Simulation summary

Compound	Symmetry	System	experimental value	Theory	Theoretical minimum direct energy gap [eV]
zinc-blende CdTe	F-43m	-	band gap 1.47 eV (direct)	DFT (PBEsol)	0.640
Sb3 Sc1 Se2 Te4	-	ultrathin sheet	-	HSE06 hybrid DFT	1.639
In2 O4 Zn1	Pnma	+2.4% [100] uniaxial strain	-	HSE06@PBE	2.052
Al2 P1 Sb1	P-4m2	-	-	HSE06 hybrid DFT	1.274
O6 Se2 Si1	P2<sub>1</sub>/c	-	-	HSE06@PBE	6.048
Al1 Ga2 In1 O6	Cm	under biaxial strain of +1% in the (001) plane	-	HSE06@PBE	4.066
SiO2	P6222	-4.5% uniaxial strain along [1-100]	unstrained SiO2 (P42/mnm): optical gap 8.75 eV (single crystal, 290 K, optical absorption threshold)	HSE06@PBE	7.508
Ge2 N8 Si3 Sn1	C2	-	-	DFT (PBEsol)	2.458
MgI2	-	sheet, -0.8% uniaxial strain in its plane, at right angles to a shortest lattice vector	-	DFT (PBEsol)	4.048
Al1 Ga1 N4 Sc2	P4/mmm	-	-	HSE06 hybrid DFT	1.931
rock-salt BaTe	Fm-3m	-4.5% strain along [111], no Poisson relaxation	-	B3PW91	2.810
cubic PbZrO<sub>3</sub>	Pm-3m	-	-	PBE0@PBE	4.178
Hg1 Mg2 S2 Se1	Cm	-	-	HSE06@PBE	2.659
Hf1 O6 Pb2 Ti1	P4mm	-	-	HSE06 hybrid DFT	4.010
InGaAl3P5	Imm2	on the lattice of InGaAl3As5	-	DFT (PBEsol)	1.225
La1 O1 P1 Zn1	P4/nmm	-	band gap 1.5 eV (approximate)	HSE06@PBE	1.477